{"formula": "triclinic AlSbI6", "sg": "P-1", "xc": "PBE", "cell volume per atom [Å^3/atom]": 50, "lab value": "AlSbI6 (C2/m): volume = 43.04 Å³/atom (diffraction)"}
{"formula": "orthorhombic nickelic oxide", "sg": "Fddd", "xc": "r²SCAN+U", "magnetization M [Bohr magnetons per atom]": 0.0}
{"formula": "orthorhombic YRhB4", "sg": "Cmmm", "xc": "r2SCAN", "E_f [eV atom⁻¹]": -0.7}
{"formula": "tetragonal KMnO2", "sg": "I-42d", "xc": "r²SCAN+rVV10", "D_calc [g/cm³]": 3.69, "ΔE vs. competing phases [meV per atom]": 112, "E_coh per atom [eV atom⁻¹]": 4.44}
{"formula": "ScIrF6", "sg": "R-3", "xc": "r2SCAN", "D_calc [g/cm³]": 5.41, "ΔE vs. competing phases [meV per atom]": 20, "E_coh per atom [eV atom⁻¹]": 4.93}
{"formula": "monoclinic K2Hg2MnS4", "sg": "C2/c", "xc": "r2SCAN", "E_f [eV atom⁻¹]": -0.9}
{"formula": "KScP2S7", "sg": "C2", "xc": "HSEsol", "cell volume per atom [Å^3/atom]": 25}
{"formula": "orthorhombic CrNiP4", "sg": "P2_12_12", "xc": "r2SCAN", "modulus of rigidity (G) [GPa]": 75.5, "Young's modulus [GPa]": 188}
{"formula": "tetragonal ZrNb2B2", "sg": "P4/mbm", "xc": "r2SCAN", "cell volume per atom [Å^3/atom]": 13}
{"formula": "ZrVCrGa", "sg": "F-43m", "xc": "r²SCAN+rVV10", "largest atomic magnetic moment [μ_B]": 3.28, "Js [T]": 0.00, "energy of the lowest non-ferromagnetic order relative to the ferromagnetic state [meV per magnetic atom]": -684}
{"formula": "low-temperature orthorhombic La2NiO4", "xc": "r²SCAN+U", "D_calc [g/cm³]": 6.96, "ΔE vs. competing phases [meV per atom]": 10, "lab value": "La2NiO4 (Fmmm): density = 7.02 g/cm³ (powder, 298 K, from literature cell parameters, X-ray density)"}
{"formula": "orthorhombic dimolybdenum trioxide", "sg": "Immm", "xc": "r²SCAN+U", "cell volume per atom [Å^3/atom]": 13}